First-principles data

DFT-HSE06 gives TiS3 (P21/m) a calculated band gap E<sub>g</sub> of 1.08 eV. In the lab, it shows an optical gap of 1.0 eV (rounded literature value).
r2SCANh predicts that Ag2HgGeTeS3 (P1) has a calculated band gap E<sub>g</sub> of 1.32 eV.